Simulation summary

Formula & Space group & Case & Functional & Remark & Calculated band gap [eV] & lab value \\
\hline
monoclinic Ge₆SSe₂Te₃ & #12 & - & HSE06@PBE & - & 0.55 & - \\
ZrGeO4 & I41/a & +4.5% shear strain between [100] and [001] & r2SCANh & - & 5.53 & - \\
C30H10F6N2O4S2 & P21/c & at 4 GPa & HSE06+D3(BJ) & doubtful: the cell isn't fully relaxed & 1.31 & - \\
triclinic C₃S₈ & #2 & at p = 2 GPa & HSE06+D3(BJ) & - & 1.98 & - \\
A15 niobium & - & - & HSE12s & - & 0.00 & Nb (Im-3m): band gap = 0 eV (a metal, no gap) \\
orthorhombic barium metaniobate & #51 & +1.2% isotropic strain within the (001) plane & PBEsol & - & 1.91 & unstrained BaNb2O6 (C2221): band gap = 3.77 eV (powder, diffuse reflectance) \\
rhombohedral Pd₃Ni₃Ag₂AuSn₆ & #146 & -1% isotropic strain within the (101̄0) plane & HSEsol & - & 0.00 & - \\
monoclinic Mo₅Ru₃Ni₂ & #8 & at p = 10 GPa & HSE12s & - & 0.00 & - \\